Within PBEsol, scheelite-type YVO<sub>4</sub> (biaxially strained by -2% in the (100) plane) is found to have a volume of 11.4 Å³ per atom. Experimentally, unstrained YVO4 (I41/amd) has a volume of 13.28 Å³/atom (diffraction). Within r²SCAN, monoclinic LaNi<sub>3</sub>ZnAl (space group P2/m) is found to have a volume of 15.5 Å³ per atom. tetragonal MgAg<sub>2</sub>SnSe<sub>4</sub> (space group I-42m) (biaxially strained by +0.5% in the (100) plane) was studied in HSEsol, where its volume equals 26.7 Å³ per atom. Sr2ZrPbO6 (space group R3) was studied in PBEsol, where its volume equals 14.2 Å³ per atom. monoclinic Rb<sub>6</sub>Cl<sub>2</sub>I<sub>3</sub>Br (space group C2) was studied in PBEsol, where its volume equals 42.5 Å³ per atom. rhombohedral Sc<sub>2</sub>In<sub>2</sub>S (space group R-3m) (-0.5% [11-20] uniaxial strain) was studied in HSE06, where its volume equals 22.4 Å³ per atom. rhombohedral Ti<sub>3</sub>SeS<sub>5</sub> (space group R3) was studied in rVV10, where its volume equals 20.1 Å³ per atom. Within HSE06, rhombohedral ZnSiN<sub>2</sub> (space group R-3m) is found to have a volume of 8.5 Å³ per atom.